cesium silver bismuth chloride (space group P4/mmm, no. 123), P4/mmm order with 33% unlike pairs by LDA (remark: doubtful: it includes the strain energy of another functional's geometry) -> energy relative to the Fm-3m ordering 63.12 meV per atom
Ca2WInO6 (space group Fm-3m, no. 225) by PET-OMat-S (machine-learned potential) -> cell volume per atom 14 Å³/atom
BiGaTeO6 (space group P312) by r2SCAN -> cell volume per atom 13 Å³/atom
cubic indium nitride by TM -> cell volume per atom 16 Å³/atom; vs measured: InN (P63mc): volume = 15.39 Å³/atom (diffraction)
Nb3Au (space group Pm-3n, no. 223) by PET-OMat-S (machine-learned potential) -> G_Hill 29.77 GPa, E_Hill 84.35 GPa, elastic stiffness constant C11 275.9 GPa, elastic stiffness constant C12 115.0 GPa, elastic stiffness constant C44 12.99 GPa, ν (Hill average) 0.417
Pb5CdS3Te3 (space group P3m1, no. 156) by GW (G0W0 from r2SCAN) -> calculated direct gap Eg,dir 0.744 eV, median optical excitation energy 2.869 eV
C28H10F8Se4 (space group P21/c, no. 14) by r2SCAN+D3(BJ) (remark: doubtful) -> directionally averaged hole effective mass (harmonic mean) 1.991 mₑ
Ba2PdHg3Ga4 (space group P-4m2, no. 115) by MS1 -> calculated electronic band gap 0.0 eV
Y4IrTe3 (space group Cmmm), Cmmm order by r2SCAN -> near-Fermi-level density of states (DOS, window half-width ≈ 0.4 eV) 0.617 states/eV per atom
CBr3F3Ge (space group C2/m, no. 12), at 2 GPa by HSE06+D3 -> maximum distance from C to its first-shell neighbors 1.349 Å, dilatation ΔV/V -17.89 %
C9H5N (space group P-1, no. 2) by r2SCAN+D3(BJ) -> frequency of the lowest Γ-point optical mode (negative values denote imaginary frequencies) 26.26 cm⁻¹
mercuric oxide (space group I4/mmm, no. 139) by r2SCAN -> E_form -0.2 eV atom⁻¹; vs measured: HgO (red, Pnma): formation enthalpy = -90.79 kJ/mol (single crystal, 298.15 K)
Ge2S2SeTe (space group Pm, no. 6) by r2SCAN+D3(BJ) -> minimum first-shell coordination distance d_min of Ge 2.358 Å, maximum distance from Ge to its first-shell neighbors 2.875 Å
CsIrF6 (space group R-3m, no. 166), -0.75% uniaxial strain along [0001] by vdW-DF-C09 -> magnetization M 0.2 μB per atom
C7H3F2As (space group P21/m, no. 11) by r2SCAN+D3(BJ) (remark: doubtful) -> directionally averaged hole effective mass (harmonic mean) 2.825 mₑ
manganese sulfide (space group P63/mmc, no. 194) by PBEsol (remark: not the ground state) -> vL (polycrystal) 6.800 km s⁻¹, aggregate shear-wave velocity VS 3.902 km s⁻¹, θD from the mean sound velocity 558.0 K; vs measured: MnS (Fm-3m): Debye temperature = 299 K (diffraction, divalent-ion scattering factors, X-ray Debye-Waller factors)
NbMoN2 (space group R-3m), at 3 GPa by PBEsol -> near-Fermi-level density of states (DOS, window half-width ≈ 0.2 eV) 0.633 states/eV per atom, average Fermi velocity 5.586 10⁵ m/s
LiBa2CuAs2 (space group P-6m2, no. 187) by HSE06 -> E_form -1.0 eV atom⁻¹
C2H9N4O4As (space group Cc, no. 9), on the lattice of C2H9N4O4P by HSE06+D3 -> calculated electronic band gap 6.5 eV
KRbLa2O4 (space group P-6m2, no. 187) by PBEsol -> density ρ 5.159 g/cc, average nearest-neighbor distance 2.559 Å, a 3.693 Å, c 12.71 Å, average nearest-neighbor distance at the 6-coordinate K site 2.872 Å
Ge3Si2C (space group Cm, no. 8), -2% biaxial strain in the (001) plane by r2SCAN -> maximum distance from C to its first-shell neighbors 2.024 Å, lattice strain Δd/d0 of the (001) planes 1.191 %
MgZn2Hg2Te5 (space group Cm, no. 8) by r2SCAN -> directionally averaged hole effective mass (harmonic mean) 0.198 mₑ
BaCdTiSe4 (space group P21/m, no. 11) by PBEsol -> E_form -1.1 eV atom⁻¹
CaGeSeO6 (space group P312, no. 149) by r2SCAN -> CBM effective mass 0.58 mₑ
ZrSn2S6 (space group P-31c, no. 163) by r2SCAN+D3(BJ) -> calculated electronic band gap 0.8 eV
PtNb2Se6 (space group C2/m, no. 12), +0.8% biaxial strain in the (010) plane by GFN1-xTB (tight binding) -> near-Fermi-level density of states (DOS, window half-width ≈ 0.2 eV) 0.417 states/eV per atom
Sm2FeGe4 (space group Amm2, no. 38) by PBEsol -> cell volume per atom 20 Å³/atom
Mg2Pt9Ru (space group P4/mmm) by PBEsol -> frequency of the lowest Γ-point optical mode (negative values denote imaginary frequencies) 58.33 cm⁻¹
Ta2Al3 (space group Cmcm), at 10 GPa by LDA -> near-Fermi-level density of states (DOS, window half-width ≈ 0.2 eV) 0.554 states/eV per atom
CsCrSb2S7 (space group C2, no. 5), spins parallel by PBEsol -> cell volume per atom 29 Å³/atom
Zn3InAlTe6 (space group R3, no. 146) by HSE06 -> density ρ 5.291 g/cc, average nearest-neighbor distance 2.642 Å, a 7.508 Å, c 21.28 Å, mean first-shell distance at the Te site 2.695 Å
CaSbAsO6 (space group P-31m, no. 162) by HSE06 -> calculated direct gap Eg,dir 4.845 eV